First-principles data

Calculations on cubic AlFe2Si in Fm-3m with PBEsol+SOC yield a density of states within about 0.2 eV of the Fermi energy of 0.837 states/eV per atom.
Calculations on R-Nb2O5 in C2/m (+2.4% uniaxial strain parallel to [001]) with PET-OMat-S+D3(BJ) (machine-learned potential) yield an atomic volume of 15 Å³/atom. Experiment gives unstrained Nb2O5 (C2/m) a volume of 14.64 Å³/atom (diffraction).
Calculations on rhombohedral Ni3AgCu2Al2 in R3m with HSE06 hybrid DFT yield a computed band gap of 0.0 eV.
Calculations on monoclinic Co2NiCu2Al5 in Cm with optB86b-vdW yield a density of states within about 0.2 eV of the Fermi energy of 0.539 states/eV per atom.